DFT results

When osbornite (titanium nitride) (pressure: 4.5 GPa) is calculated with MEAM (force field), the average volume per atom is 9.4 Å³ per atom. As measured, TiN (Fm-3m) at ambient pressure has a volume of 9.51 Å³/atom (diffraction). When c-boron phosphide (+0.8% strain applied along the [001] axis) is calculated with DFT (LDA), the directionally averaged hole effective mass (harmonic mean) is 0.285 m₀, the energy difference ΔE with respect to the unstrained lattice is 0.688 meV/atom and the uniaxial stress (tension positive) is 2.615 GPa. We ran DFT-PBEsol on NNaOSi (space group R3m, rhombohedral) and found that its ΔEf is -0.58 eV per atom. We ran GW (G0W0@PBEsol) on antifluorite lithium oxide and found that its calculated direct gap Eg,dir is 7.920 eV.